First-principles data

Calculations on Cu₂CoSe₃ in P321, trigonal with r2SCAN+rVV10 yield an atomic volume of 17.4 Å^3/atom. Calculations on Sr₄CaSi₂ in Pbam, orthorhombic with r2SCAN yield an E_f of -0.29 eV/atom. Calculations on nickel phosphate in R3̄m, rhombohedral with r2SCAN+U yield an atomic volume of 9.6 Å^3/atom. In experiments on Ni3(PO4)2 (P21/c), the volume is 10.65 Å³/atom (diffraction). With r2SCAN+DMFT at 600 K with a fixed double counting, paramagnetic, we obtain for Cr₂Mn₃H₅ in C2/m, monoclinic (double counting: fixed, bands: r2scan, kelvin: 600) an E_g (DMFT, paramagnetic) of 0.0 eV, a largest long-lived local moment along one axis in paramagnetic DMFT of 1.25 μ_B and a maximum instantaneous local moment along a single axis (DMFT) of 2.36 μ_B. Calculations on Mn2VTe5 in P-1 with r2SCAN+rVV10 yield an atomic volume of 27.4 Å^3/atom. With r2SCAN+U, we obtain for BaMoO3 in P4/mmm a G-modulus of 97 GPa and a Young's modulus E of 245 GPa. Experiment gives BaMoO3 (cubic perovskite, Pm-3m) a shear modulus of 94 GPa. Calculations on MgIn2SiN4 in P42/nnm with r2SCAN yield an E_f of -0.43 eV/atom. Calculations on TeSeO in P2₁, monoclinic with r2SCAN+rVV10 yield a density of 5.19 g/cc, an energy relative to the most stable decomposition products of 44 meV/atom and a cohesive energy per atom of 3.21 eV/atom. Calculations on SrF2 in Amm2 with r2SCAN yield an E_f of -4.21 eV/atom. When SrF2 (Fm-3m) is measured, the formation enthalpy is -4.198 eV/atom (298 K). With r2SCAN, we obtain for TaOs₈C in Cmcm, orthorhombic a G-modulus of 210 GPa and a Young's modulus E of 534 GPa. Calculations on TiFeRu₂ in Fm3̄m, cubic with r2SCAN yield a magnetization M of 1.03 Bohr magnetons per atom. With r2SCAN, we obtain for the (110) surface of B2 NiAl in Pm-3m (no spin) a surface energy per unit area of 1.78 J/m^2.